With SG4, we obtain for RhPd2In3 (P4/mmm) a V/N of 16.8 A^3/atom. With LDA, we obtain for NaCl-type SiTe a V/N of 22.9 A^3/atom. Calculations on CsMgBeCl5 (P1) with r2SCAN yield a V/N of 28.7 A^3/atom. Calculations on orthorhombic Zr-Pt compound Zr2Pt (Immm) with PET-OMat-S (machine-learned potential) yield a V/N of 20.1 A^3/atom. Calculations on rhombohedral AlB (aluminum boride) (R-3m) with PET-OMAD-S (machine-learned potential) yield a V/N of 10.6 A^3/atom. Calculations on orthorhombic InAl2PAs2 (Immm) with PET-OMat-S (machine-learned potential) yield a V/N of 19.5 A^3/atom. Calculations on cubic SrAu4Sb (strontium gold antimonide) (F-43m) with PBEsol yield a V/N of 21.0 A^3/atom. With HSE06, we obtain for orthorhombic Mg-Zn-Ga compound MgZn2Ga3 (Cmmm) a V/N of 17.3 A^3/atom. Calculations on monoclinic HfTiSe2Te2 (P2/m) (uniaxial strain ε = +2% along [010]) with HSE06+D3(BJ) yield a V/N of 24.7 A^3/atom. With r2SCAN, we obtain for cubic Co-Ti-Fe compound Co4Ti3Fe (Im-3m) a V/N of 12.8 A^3/atom. Experimentally, RuO2 (P42/mnm) has a volume of 10.45 Å³/atom (diffraction). With OFR2, we obtain for pyrite-type RuO2 a V/N of 9.4 A^3/atom. Calculations on Na4AuI2Cl (P2/m) with r2SCAN+D4 yield a V/N of 28.5 A^3/atom. With r2SCAN, we obtain for hexagonal TaGeSe2 (P-6m2) a V/N of 22.2 A^3/atom. With r2SCAN, we obtain for Sr2InO4 (I4/mmm) a V/N of 15.3 A^3/atom. With rVV10, we obtain for monoclinic ZnPSeS2 (C2/m) a V/N of 21.8 A^3/atom. Calculations on Hf4RhAg (P4/mmm) with HSE06 yield a V/N of 19.8 A^3/atom. Measurements on NiSe (P63/mmc) find a volume of 15.55 Å³/atom (diffraction). With HISS, we obtain for NiSe (Fm-3m) a V/N of 14.8 A^3/atom. Calculations on rhombohedral MgCd4Se5 (magnesium cadmium selenide) (R3m) with PBEsol yield a V/N of 27.7 A^3/atom. Calculations on L21 NbFe2Al (-2% biaxial strain parallel to (110)) with LDA yield a V/N of 11.9 A^3/atom. Calculations on tetragonal Pb3HgS4 (lead mercury sulfide) (P4/mmm) with HISS yield a V/N of 25.1 A^3/atom. Calculations on tetragonal Mo-Al-Cu compound Mo3Al2Cu3 (P-4m2) with r2SCAN+SOC yield a V/N of 13.9 A^3/atom. With Tersoff (force field), we obtain for orthorhombic GeSi2 (Imma) (-1% biaxial strain parallel to (001)) a V/N of 20.6 A^3/atom. With r2SCAN, we obtain for hexagonal SrPdO3 (strontium palladium oxide) (P63mc) a V/N of 13.9 A^3/atom. With PBEsol, we obtain for tetragonal YZnCuSi2 (yttrium zinc copper silicide) (I-4m2) a V/N of 15.9 A^3/atom. Experimentally, MgSiO3 (Pbca) has a volume of 10.42 Å³/atom (diffraction). With rMS-RPBEl, we obtain for LiNbO3-type MgSiO3 a V/N of 8.6 A^3/atom. With SevenNet-l3i5 (machine-learned potential), we obtain for Tl2AlGaS4 (I-42m) a V/N of 26.1 A^3/atom. With r2SCAN-L, we obtain for rhombohedral Ba2AgN (barium silver nitride) (R3m) a V/N of 29.1 A^3/atom. Calculations on Zr3RhAl3Sn2 (P-62m) with r2SCAN yield a V/N of 19.4 A^3/atom. With PBEsol, we obtain for tetragonal Sc2FeCuCo4C2 (I4/mmm) (4 GPa) a V/N of 10.7 A^3/atom. With rVV10, we obtain for Hf3SSe5 (P31m) a V/N of 25.3 A^3/atom. With rev-vdW-DF2, we obtain for tetragonal B2AsN (P-4m2) (+1% biaxial strain parallel to (001)) a V/N of 9.8 A^3/atom. Calculations on tetragonal K2GaCl5 (potassium gallium chloride) (I4mm) with PBEsol yield a V/N of 28.7 A^3/atom.